{"compound": "MgPt2 (211)", "space_group": "Fd-3m", "method": "r2SCAN", "work function [eV]": 4.60}
{"compound": "Ga6Mn5 (100)", "space_group": "C2/m", "method": "r2SCAN", "work function [eV]": 4.53}
{"compound": "Ag2Mg (001)", "space_group": "Cmcm", "method": "r2SCAN", "work function [eV]": 4.22}
{"compound": "BCo2Fe (110)", "space_group": "Pnma", "method": "r2SCAN", "work function [eV]": 4.87}
{"compound": "CaFeO4 (calcium ferrate(VI))", "space_group": "I4_1/a", "system": "(123) surface", "method": "r2SCAN", "work function [eV]": 5.40}
{"compound": "Ga4Mg7Sr3 (112)", "space_group": "C2/m", "method": "r2SCAN", "work function [eV]": 3.42}
{"compound": "Al2Li2Sn2Sr (10-14)", "space_group": "R-3m", "method": "r2SCAN", "work function [eV]": 3.17}
{"compound": "VMo4Si3", "space_group": "I4/mcm", "system": "(211) surface", "method": "r2SCAN", "work function [eV]": 4.55}
{"compound": "AlLa2Pd2 (201)", "space_group": "C2/c", "method": "r2SCAN", "work function [eV]": 2.86}
{"compound": "AsGe2Te4 (51-1)", "space_group": "C2/m", "method": "r²SCAN+rVV10", "work function [eV]": 4.94}
{"compound": "Cu4GaZn3 (112)", "space_group": "P4/mmm", "method": "r2SCAN", "work function [eV]": 4.77}
{"compound": "Ag6Sn2Sr (113)", "space_group": "P4/mmm", "method": "r2SCAN", "work function [eV]": 4.01}
{"compound": "HfN2Zr (10-17)", "space_group": "R-3m", "method": "PBEsol", "work function [eV]": 2.81}
{"compound": "Li4Pt3Zn2 (100)", "space_group": "Cccm", "method": "r²SCAN+rVV10", "work function [eV]": 3.15}
{"compound": "PRhSr (110)", "space_group": "P2_13", "method": "r2SCAN", "work function [eV]": 2.39}
{"compound": "Sr2Rh2Al", "space_group": "C2/c", "system": "(110) surface", "method": "r2SCAN", "work function [eV]": 2.43}
{"compound": "CuSi2Ti2 (20-1)", "space_group": "C2/m", "method": "r2SCAN", "work function [eV]": 4.52}
{"compound": "Mg4PdY (101)", "space_group": "Pmma", "method": "r2SCAN", "work function [eV]": 3.28}
{"compound": "Fe2Zn (105)", "space_group": "I4/mmm", "method": "r²SCAN+rVV10", "work function [eV]": 4.39}
{"compound": "Pb3Te4", "space_group": "R-3m", "system": "(11-23) surface", "method": "r²SCAN+rVV10", "work function [eV]": 4.69}
{"compound": "Cr3Cs2Te6 (10-1)", "space_group": "C2/m", "method": "r2SCAN", "work function [eV]": 4.04}
{"compound": "Au2Li3Mg (01-12)", "space_group": "P-3m1", "method": "r2SCAN", "work function [eV]": 3.50}
{"compound": "Bi3HgLi4 (103)", "space_group": "P4/mmm", "method": "r²SCAN+rVV10", "work function [eV]": 3.94}
{"compound": "Mn3S6Tl2 (20-1)", "space_group": "C2/m", "method": "r2SCAN", "work function [eV]": 4.67}
{"compound": "Sm-type lithium metal (01-18)", "method": "r2SCAN", "work function [eV]": 3.04, "measured": "Li (Im-3m): work function = 2.93 eV"}
{"compound": "B4Mn2W (114)", "space_group": "Immm", "method": "r2SCAN", "work function [eV]": 4.40}
{"compound": "Sc2InC", "space_group": "P63/mmc", "system": "(10-12) surface", "method": "r²SCAN+rVV10", "work function [eV]": 3.22}
{"compound": "C3Ta2Ti (103)", "space_group": "Immm", "method": "r2SCAN", "work function [eV]": 3.55}
{"compound": "LaB2C2", "space_group": "P4/mbm", "system": "(001) surface", "method": "r2SCAN", "work function [eV]": 2.52}
{"compound": "Th3OsTe2", "space_group": "Pnma", "system": "(001) surface", "method": "r2SCAN", "work function [eV]": 3.42}
{"compound": "Sc2SeSi (001)", "space_group": "I4_1/amd", "method": "r²SCAN+rVV10", "work function [eV]": 4.20}
{"compound": "Au (gold)", "system": "(331) surface", "method": "r2SCAN", "work function [eV]": 4.98, "measured": "Au (Fm-3m): work function = 5.2 eV (approximate value)"}